We ran r2SCAN meta-GGA on CrCoNi2 (I-4m2, #119) and found that its ΔEf is 0.10 eV per atom.
We ran r2SCAN meta-GGA on PdPt9In2 (P4/mmm, #123) and found that its ΔEf is -0.29 eV per atom.
We ran r²SCAN+rVV10 on La6Bi2As3Te (C2/m, #12) and found that its ΔEf is -1.68 eV per atom.
When CrMnNiGa (F-43m, #216) is calculated with r2SCAN meta-GGA, the ΔEf is -0.22 eV per atom.
We ran r2SCAN meta-GGA on Y3Ni8Pt (R3m, #160) and found that its ΔEf is -0.40 eV per atom.
When KFe2(HSeO3)(SeO3)3 (P2) is calculated with r²SCAN+U, the ΔEf is -1.26 eV per atom.
When MnIr6In5 (Cmmm, #65) is calculated with r2SCAN meta-GGA, the ΔEf is -0.18 eV per atom.
We ran r²SCAN+rVV10 on K2TeI6 (P21/c, #14) and found that its ΔEf is -0.86 eV per atom.
We ran r2SCAN meta-GGA on Mg2Co3Sn (P63/mmc, #194) and found that its ΔEf is -0.01 eV per atom.
When CaLa6Te8 (Fm-3m, #225) is calculated with r²SCAN+rVV10, the ΔEf is -1.86 eV per atom.
We ran r²SCAN+rVV10 on Rb2AgCdCl5 (Cmc21) and found that its ΔEf is -1.65 eV per atom.
When Eu2Sn (P63/mmc, #194) is calculated with r2SCAN meta-GGA, the ΔEf is -0.74 eV per atom.
We ran r2SCAN meta-GGA on CaPt3Cu2 (P6/mmm, #191) and found that its ΔEf is -0.56 eV per atom.
We ran r2SCAN meta-GGA on Y5Ru2 (C2/c, #15) and found that its ΔEf is -0.32 eV per atom. Experimentally, it has a formation enthalpy of -191 kJ/mol (give or take 0.032, by direct-synthesis calorimetry).
We ran r2SCAN meta-GGA on Ta4InC2As (P-6m2) and found that its ΔEf is -0.55 eV per atom.
When CaNi2CuGa4 (R-3m, #166) is calculated with r2SCAN meta-GGA, the ΔEf is -0.34 eV per atom.
When KCuCm2Se4 (Cmcm, #63) is calculated with r²SCAN+rVV10, the ΔEf is -1.67 eV per atom.
We ran r2SCAN meta-GGA on Nb4C2PS (P-6m2, #187) and found that its ΔEf is -0.91 eV per atom.
When SrCa2Cu (Cmcm, #63) is calculated with r2SCAN meta-GGA, the ΔEf is 0.00 eV per atom.
We ran r2SCAN meta-GGA on Mn3Ge (Pmmn, #59) and found that its ΔEf is -0.13 eV per atom.
We ran r2SCAN meta-GGA on Ca2Pt4CuP3 (P-4m2, #115) and found that its ΔEf is -0.86 eV per atom.
We ran r2SCAN meta-GGA on BaMgGa2Al2 (P-3m1) and found that its ΔEf is -0.30 eV per atom.
When Ag4Zn2Ga (Cmmm, #65) is calculated with r2SCAN meta-GGA, the ΔEf is 0.03 eV per atom.
We ran r²SCAN+rVV10 on Ba4NBr3 (Pmn21, #31) and found that its ΔEf is -1.66 eV per atom.
When Sr3Cu2O4F2 (I4/mmm, #139) is calculated with r²SCAN+U, the ΔEf is -2.58 eV per atom.
When IBr (Cmcm, #63) is calculated with r²SCAN+rVV10, the ΔEf is -0.07 eV per atom. Experiment gives IBr (Cmc21) a formation enthalpy of -10.5 kJ/mol (298 K).
When La8P4Se3 (C2/m, #12) is calculated with r²SCAN+rVV10, the ΔEf is -1.91 eV per atom.
When Cs2PbBr2Cl4 (I4/mmm, #139) is calculated with r²SCAN+rVV10, the ΔEf is -1.56 eV per atom.
When HfZrSi2 (Amm2) is calculated with r2SCAN meta-GGA, the ΔEf is -0.92 eV per atom.
We ran r2SCAN meta-GGA on La2Pt7Al12 (P-6, #174) and found that its ΔEf is -1.08 eV per atom.
We ran r2SCAN meta-GGA on SiO2 (C2/c) and found that its ΔEf is -3.01 eV per atom. In the lab, SiO2 (quartz, P3121) shows a formation enthalpy of -217.5 kcal/mol (298 K).
We ran r²SCAN+rVV10 on CsRbAg2Br4 (P4/mmm, #123) and found that its ΔEf is -1.17 eV per atom.